Compound	Symmetry	System	Method	Remark	Theoretical energy gap [eV]	experiment
GeSc4STe6	P-3m1	-	HSE03	-	0.45	-
ordered AgCdInTe0.5Se2.5	P1	using the Ag2Zn2In2TeSe5 cell parameters	HISS+SOC	doubtful: this method may have relaxed the cell to another structure than the given one	1.21	-
ordered AgIn0.5Ga0.5Se2	I-4	using the Ag2InGaS4 cell parameters	RS-DDH+SOC	-	1.31	unstrained AgIn0.5Ga0.5Se2 (alloy, I-42d): band gap = 1.4 eV (optical transmission edge)
Ba2H3Br	P-3m1	-	LDA	-	1.69	-
BaGeP2	I-42d	-	LDA	-	0.22	-
Sr3TiAl2O9	P-3m1	-0.5% (0001) biaxial strain	HSE06	-	0.00	-
Ti3N2	R3m	-	HSE06	-	0.00	-
cubic magnesium peroxide	-	-	M11	-	12.22	MgO2 (Pa-3): optical gap = 4.41 eV (nanostructure, UV-Vis absorption)
zinc-blende gallium(III) nitride	-	-1.6% (001) biaxial strain	PBEsol	-	1.78	unstrained GaN (zincblende, F-43m): band gap = 3.3 eV (0 K, direct)
Ni2Al	P-62m	-	HSE06	-	0.00	-
AlSiS	R-3m	at p = 1 GPa	TM	-	0.80	-
CaAu2	Imma	on the lattice of CaZn2	optB88-vdW	-	0.00	-
KLaO2	P63/mmc	-	r2SCANh	-	5.04	-
Cs2PdC2	P-3m1	-	HSE06	-	2.63	-
V2RhGa	P4/mmm	-	HSE06	-	0.00	-
Mg2NF	I41/amd	at 5 GPa	DSH	-	4.91	-
Sc2AlN3	P-3m1	under biaxial strain of -1.5% in the (0001) plane, other dimensions fixed	HSEsol	-	1.29	-
Co3IrGeSi3	R3	-	HISS	-	0.00	-
Ag2TaPO6	P-1	-	HSE12s	-	3.99	-
ZrGaAl2	Fmmm	-	LDA	-	0.00	-
ordered Cd0.5Zn0.5S0.75Se0.25	P3m1	-	HSE06	-	1.84	-
Cu2CdSnS2Se2	C2	-	HSE06	-	0.95	-
CdCu2O3	Pmmn	-	HSE03	doubtful: a missing or small moment may come from starting with too little spin, or none	0.00	-
Li4NiZn3	P4/mmm	-	BEEF-vdW	-	0.00	-
Rb2Ca2SbBi	P4mm	-	HISS+SOC	-	1.56	-
ordered SrGaAlTe0.5S3.5	Cm	ε_[100] = -2.4%, uniaxial	PBEsol	-	2.57	-
WTiS2Se2	R3m	-	HSE06	-	0.00	-
Sc6AgAuIn4	I4/mmm	-	SG4	-	0.00	-
MgZnGeS4	I-4	ε_[110] = +1.2%, uniaxial	HSE06	-	3.49	-
MoPdNi2Ge2	P4mm	-1.5% uniaxial strain along [001], other dimensions held	r2SCAN	-	0.00	-
A15 V3Al	-	-	HSE12	-	0.00	band gap = 0 eV (A15, a metal, no gap)
zinc silicate	I-42m	at p = 12 GPa	HSE06	-	4.94	Zn2SiO4 (willemite, R-3) at ambient pressure: band gap = 5.4 eV